Simulation summary

Within PET-MAD-S 1.6+D3(BJ) (machine-learned potential), Y₃GaO₆ (Cmc2₁) (+2.4% [100] uniaxial strain) is found to have an E(ε) − E(0) of 5.062 meV per atom and a σ (uniaxial, tension positive) of 5.131 GPa.
Within GFN1-xTB (tight binding), RuIr₇ (Fm-3m) (remark: without LO-TO splitting) is found to have a top zone-centre optical mode of 125 cm^-1.
A two-dimensional structure of Sn₂HfS₆ (in the Sn₂PtS₆ lattice) was studied in r2SCAN (remark: without LO-TO splitting), where its top zone-centre optical mode equals 359 cm^-1.
Within HSE12s, Fe2Co2Cu5Au3 (Cm) (-1.5% biaxial strain in the (001) plane, other dimensions held) is found to have a magnetic moment of 0.94 μ_B/atom.
VMo₂Si₂C₅ (P3m1) was studied in r2SCAN, where its electronic density of states near the Fermi level (within about 0.2 eV) equals 0.518 states/eV per atom.
Within MACE-MPA-0 (machine-learned potential), TiVGe (I4/mmm) (remark: without LO-TO splitting) is found to have a top zone-centre optical mode of 274 cm^-1.
Ba₄CaO₅ (I4/m) (in the Sr₄CaO₅ lattice) was studied in HSE06, where its theoretical bandgap energy equals 3.30 eV.
ZrWCrC (P-6m2) was studied in PET-OMat-S (machine-learned potential), where its formation enthalpy equals 0.03 eV per atom.
WRh₃ (P6₃/mmc) was studied in LDA, where its V/N equals 13.6 A^3/atom. As measured, WRh3 (P63/mmc) has a volume of 14.00 Å³/atom (diffraction).
Co₃PtNi₂ (I4₁/amd) (under biaxial strain of +1.2% in the (001) plane) was studied in PBEsol, where its lattice strain Δd/d0 of the (001) planes equals -1.403 %.
Within HSE06, CeAuOS (Cmme) is found to have a magnetic moment of 0.25 μ_B/atom.
Ta₆C (P-31m) was studied in PBEsol, where its formation enthalpy equals -0.07 eV per atom.